{"formula": "TaSbO₅", "sg": "Pm, monoclinic", "xc": "DFT (PBEsol)", "volume [Å³/atom]": 13.8}
{"formula": "hcp Cu", "sg": "P6₃/mmc, hexagonal", "case": "-2.4% (112̄0) biaxial strain", "expt.": "unstrained Cu (Fm-3m): volume 11.50 Å³/atom (diffraction)", "xc": "PET-OMat-S (machine-learned potential)", "volume [Å³/atom]": 11.6}